DFT results

| formula | symmetry | case | lab value | method | remark | result |
|---|---|---|---|---|---|---|
| Lu3C2I | P-3m1, #164 | - | - | GGA-PBE | - | mass density 9.585 g/cc; average nearest-neighbour interatomic distance 2.549 Å; lattice parameter a 3.644 Å; lattice parameter c 10.18 Å; avg. 1NN shell distance (Lu site) 2.479 Å |
| Fe5SiC | Cmcm, #63 | - | - | GGA-PBE | - | largest single-site spin moment (m_max) 2.620 Bohr magnetons |
| Au5Sb | R32 | +1.6% biaxial strain in the (0001) plane | - | GGA-PBEsol | doubtful | lattice parameter c 13.73 Å |
| yttrium manganate (YMnO3) | R3, #146 | - | - | revPBE | not the ground state; doubtful: it includes the strain energy of another functional's geometry | ΔHf -2.56 eV/atom |
| HfGeW2O10 | Pmm2, #25 | - | - | GGA-PBEsol | - | ΔHf -2.24 eV/atom |
| NbP | P-6m2 | - | - | PET-MAD-S 1.6 (machine-learned potential) | - | atomic volume 16.0 Å³ per atom |
| Ti3GeO8 | Pm, #6 | - | - | GGA-PBEsol | - | lattice parameter a 5.825 Å; unit-cell parameter b 3.727 Å; lattice parameter c 8.827 Å; mass density 2.983 g/cc; average nearest-neighbour interatomic distance 1.820 Å; lattice angle β of the conventional cell 90.91 deg |
| BaZrO2I2 | P4mm, #99 | - | - | PBE+D3(BJ) | - | reciprocal of the direction-averaged inverse hole effective mass 0.714 m₀ |
| ZrTaGe2 | P4/mmm | - | - | MACE-MPA-0 (machine-learned potential) | - | C44 31.24 GPa; VRH Poisson's ratio 0.300; polycrystalline longitudinal sound velocity 4.866 km/s; transverse wave speed cT in a polycrystalline solid 2.599 km/s; Debye characteristic temperature from elastic data 324.5 K |
| LaLuO3 | I4/mcm | - | - | GGA-PBEsol | - | lattice parameter a 5.811 Å; lattice parameter c 8.350 Å; mass density 8.525 g/cc; average nearest-neighbour interatomic distance 2.201 Å |
| Hf2Cd | I4/mmm | - | - | TPSS | - | density of states N(E) averaged over approximately EF ± 0.2 eV 0.655 states/eV per atom; average vF 3.585 10⁵ m/s |
| NbW | Pm-3m | - | - | r²SCAN | - | C44 56.53 GPa; VRH Poisson's ratio 0.365; polycrystalline longitudinal sound velocity 4.988 km/s; transverse wave speed cT in a polycrystalline solid 2.299 km/s; Debye characteristic temperature from elastic data 300.8 K |
| Au2CuSn3 | C2/m | - | - | PET-MAD-S 1.6 (machine-learned potential) | - | softest optical mode frequency at q = 0 (negative if unstable) 34.24 1/cm |
| Au8S | F-43m | at 6 GPa | - | SevenNet-l3i5 (machine-learned potential) | - | atomic volume 19.4 Å³ per atom |
| ordered Ga0.875Al0.125P0.375As0.625 | Pm, #6 | - | - | GGA-PBEsol | - | computed direct gap Eg,dir 0.954 eV |
| Cu2AgZn | Fm-3m, #225 | - | - | GGA-PBE | - | mass density 8.863 g/cc; average nearest-neighbour interatomic distance 2.634 Å; lattice parameter a 6.083 Å; mean bond length between the Cu site and its 8 nearest neighbours 2.634 Å |
| ThGa | Pnma, #62 | - | a = 16.346, b = 4.136, c = 6.053 Å (diffraction, on the paper's own axes) | GGA-PBEsol | - | lattice parameter a 16.19 Å; unit-cell parameter b 4.074 Å; lattice parameter c 5.996 Å; mass density 10.14 g/cc; average nearest-neighbour interatomic distance 2.839 Å; minimum distance from Ga to any other atom 2.595 Å |
| Hf2ZrNbO8 | P-4m2 | -1.2% biaxial strain in the (001) plane | - | DFT-LDA | doubtful: the average over energy may be far from the value at the Fermi level itself, and can even change the other way | density of states N(E) averaged over approximately EF ± 0.4 eV 0.266 states/eV per atom |
| 2H-tungsten(IV) selenide | P63/mmc, #194 | - | smallest direct gap = 1.78 eV (2H, single crystal, 117 K, A exciton series limit, n = 2 to 5, thickness above 200 nm, exciton absorption series) | GW (G₀W₀@PBE) | - | computed direct gap Eg,dir 1.972 eV |
| 6H-SiC | P63mc | started as P63mc (form 2) | SiC (3C, F-43m): smallest direct gap = 6.0 eV (298 K) | r²SCANh | - | computed direct gap Eg,dir 4.182 eV |
| TiHf2O6 | C222 | - | - | SevenNet-l3i5 (machine-learned potential) | without LO-TO splitting | highest optical phonon frequency at Γ 960 1/cm |
| W3VS8 | P-6m2 | - | - | GGA-PBE | - | net magnetization 0.06 Bohr magnetons per atom |
| fcc platinum | - | at 6 GPa | Pt (Fm-3m) at ambient pressure: volume = 15.08 Å³/atom (diffraction) | revTPSS | - | atomic volume 14.7 Å³ per atom |
| Ca3Ga2O5Cl2 | I4/mmm | -2% uniaxial strain along [110] | - | SevenNet-0+D3(BJ) (machine-learned potential) | - | atomic volume 13.9 Å³ per atom |
| cubic lead titanium oxide | Pm-3m, #221 | - | - | PBE+U | - | computed direct gap Eg,dir 1.867 eV |
| ordered Sc0.5In0.5N | P3m1, #156 | - | - | revPBE+D3(BJ)-ATM | - | computed electronic band gap 1.52 eV |
| Co2AgAl2 | R-3m, #166 | - | - | PET-OMat-S (machine-learned potential) | - | K0 124 GPa |
| ZrVSe4 | Pc | - | - | GGA-PBEsol | - | lattice parameter a 6.242 Å; unit-cell parameter b 6.325 Å; lattice parameter c 6.546 Å; mass density 5.967 g/cc; average nearest-neighbour interatomic distance 2.523 Å; lattice angle β of the conventional cell 99.41 deg |
| ordered PbHf0.5Ti0.5O3 | P4/mmm, #123 | - | - | GW (G₀W₀@PBEsol) | - | computed electronic band gap 2.82 eV |
| Ca2Zn3O5 | Immm, #71 | at 4 GPa | - | rigid-ion Morse (force field) | - | atomic volume 11.2 Å³ per atom |
| TiZnGa2 | P4/mmm | +1.5% uniaxial strain along [001] | - | GGA-PBE | - | atomic volume 15.5 Å³ per atom |
| LiGaCl4 | - | sheet | - | HSE | - | computed direct gap Eg,dir 4.816 eV |